Crystal, Space group, System, Functional, Remark, Result, lab value
palladium boride (Pd4B), Pm-3m, -, DFT-r2SCAN, -, volume 14 Å³ per atom, -
titanium tin oxide (TiSnO4), P2/c, -, r2SCAN+rVV10, -, bulk modulus 220 GPa, -
LiMg3Ti7SiO16, P1, -, DFT-HSE06, -, largest atomic moment 0.67 μB; magnetisation 0.00 T; lead of parallel spins over the best other order -8 meV per magnetic atom, -
Ni8Zn3GeSi12, F-43m, -, DFT-r2SCAN, -, bulk modulus 161 GPa, -
SrLaAlTiO6, P4mm, -, DFT-r2SCAN, -, net moment 0.0 μB per atom, -
CaBeAlPN4, P3_1, -, DD-r2SCANH, -, excess of the least direct gap over the band gap by DD-r2SCANH 0.19 eV, -
lanthanum chloride (LaCl3), Cmcm, -, DFT-HSE06, -, calculated least direct gap 5.14 eV, LaCl3 (P63/m): band gap 7.0 eV
K2MgAu9, Pmm2, (001) surface, RPBE, "on the KAu side of (001), with the saddle 0.50 eV below the gas", barrier to splitting gaseous O2 in RPBE 0.00 eV, -
Zr4InAl3C5Bi2, P-6m2, -, DFT-r2SCAN, -, energy of formation -0.6 eV per atom, -
Co6Pt2Si, Cmcm, (001) surface, DFT-r2SCAN, -, work function 4.9 eV, -
lanthanum tantalum oxide (LaTa5O14), Pmma, -, DFT-r2SCAN, -, volume 12 Å³ per atom, -
ordered Hg0.2Cd0.8Te, R3m, -, HSE06+D3, -, energy of formation -0.4 eV per atom, -